Computed values

- Cd2 Cl1 P3 (C2/c): r2SCAN+rVV10 theoretical electronic band gap 1.5 eV [measured: band gap = 1.87 eV (powder)]
- HfZrN2 (R-3m), compare: structure: PBEsol volume calculated with the PBEsol functional 11.60 Å^3/atom, E_form at the PBEsol level -1.913 eV atom⁻¹
- B6 Ba1 Co6 Ni6 (R-3m): a learned potential, at 300 K with vibrations, on a structure that the potential relaxed and DFT didn't vibrationally corrected equilibrium volume at room temperature (machine learning interatomic potential) 10.38 Å^3/atom
- Bi1 O6 Sr2 V1 (Cmc2₁): r2SCAN crystal density 5.33 g cm⁻³, atomisation energy per atom 5.42 eV atom⁻¹
- Cd1 O6 Pt3 (Cmmm): r2SCAN (remark: without LO-TO splitting) maximum zone-center phonon frequency (no LO-TO splitting) 690 cm^-1
- Cl9 Cs3 Sc2 (R-3c): r2SCAN+rVV10 atomic volume 29 Å^3/atom [measured: volume = 30.19 Å³/atom (diffraction)]
- Cl1 O28 Re7 Sr4 (P2): r2SCAN (remark: without LO-TO splitting) maximum zone-center phonon frequency (no LO-TO splitting) 1030 cm^-1
- LuOCl (R-3m): rev-vdW-DF2 crystal density 6.83 g cm⁻³, energy relative to competing phases -97 meV/atom
- F3 Na1 Ra1 (I4/mcm): r2SCAN+rVV10 crystal density 6.50 g cm⁻³, atomisation energy per atom 4.73 eV atom⁻¹
- Re3 V1 Zr2 (R-3m): LDA crystal density 13.32 g cm⁻³, density of states at the Fermi level 0.80 per eV per atom
- Na2CaSiO4 (P213), compare: mixture: LDA volume in the local-density approximation 12.18 Å^3/atom, LDA formation energy -2.744 eV atom⁻¹ [measured: volume = 13.08 Å³/atom (diffraction)]
- Ba3 Ir4 Si4 (I-43m): PBEsol phonon-limited electrical resistivity at room temperature in the lowest-resistivity direction 80.90 μΩ cm, electrical resistivity anisotropy ratio (max/min) 1.00, electron-phonon resistivity at 77 K in the Ziman approximation 14.01 μΩ cm, phonon-limited TCR at room temperature 0.36 % per K, electron mean free time in the Drude model at room temperature 7.1 fs, Drude plasma frequency ω_p from PBEsol 2.91 eV
- LaYS3 (Pnma): r2SCAN atomic volume 25 Å^3/atom
- Al3 Ca2 Li1 (R-3m): r2SCAN ρ(300 K) for 8 nm × 8 nm wire from r2SCAN 27.8 μΩ cm
- double perovskite La₂MgPtO₆: r2SCAN net spin moment 0.0 μ_B/atom
- SrMoO4 (I41/amd): r2SCAN formation enthalpy -2.7 eV atom⁻¹ [measured: SrMoO4 (I41/a): formation enthalpy = -369.8 kcal/mol (298 K)]
- GeAs₂ (germanium diarsenide) (Pnma): r2SCAN net spin moment 0.0 μ_B/atom
- S3 Se3 Y4 (R32): PBEsol, Reuss's bound at 300 K PBEsol Reuss bulk modulus K_R at room temperature 68 GPa
- PtGa4 (P4/mmm): r2SCAN crystal density 8.24 g cm⁻³, energy relative to competing phases 57 meV/atom, density of states at the Fermi level 0.29 per eV per atom
- Cl2 I1 Sb1 (Immm): optB88-vdW crystal density 3.95 g cm⁻³
- C54-titanium disilicide: PBEsol phonon-limited electrical resistivity at room temperature in the lowest-resistivity direction 10.03 μΩ cm, electrical resistivity anisotropy ratio (max/min) 1.13, resistivity of a square wire of width 8 nm at room temperature 22.3 μΩ cm
- NaVO₃ (sodium trioxovanadate(V)) (R3c): at 0 K, r2SCAN+rVV10 largest clamped electro-optic coefficient 23.05 pm/V, maximum clamped electro-optic figure of merit n³r 258.9 pm/V, maximum clamped n³r/ε (ε along the applied field) 17.55 pm/V
- YInSiO5 (C2/c), gap: G0W0: the Bethe-Salpeter equation (on r2SCAN's bands, from G0W0's gap) theoretical lowest dipole-allowed excitonic transition energy (using the G_0W_0 gap) 4.92 eV
- RhAs₂ (rhodium diarsenide) (Pa-3): PBEsol crystal density 8.12 g cm⁻³, density of states at the Fermi level 0.85 per eV per atom [measured: RhAs2 (arsenopyrite, P21/c): density = 8.15 g/cm³ (298 K)]